formula & symmetry & system & functional & volume per atom [Å^3/atom] & observed \\
\hline
YSc2In2N5 & I4/mmm & - & r2SCAN meta-GGA & 13 & - \\
Sn2Ge3S2Se3 & R3m & -1.5% uniaxial strain along [0001] & MACE-MPA-0 (machine-learned potential) & 24 & - \\
TlLi$_{2}$Cl$_{3}$ & Immm, orthorhombic & - & BEEF-vdW & 24 & - \\
bct Si & I4/mmm, tetragonal & - & DFT (PBEsol) & 21 & Si (Fd-3m): volume 20.02 Å³/atom (298 K, diffraction) \\
Sn$_{4}$S$_{2}$SeTe & Cm, monoclinic & - & r2SCAN meta-GGA & 28 & - \\
Hf$_{2}$Ti & Cmmm, orthorhombic & - & BEEF-vdW & 21 & - \\
In$_{3}$BP$_{3}$Sb & P3m1, trigonal & - & DFT (PBEsol) & 24 & - \\
IrLa$_{2}$Ca$_{2}$ & P4/mmm, tetragonal & - & r2SCAN+SOC & 37 & - \\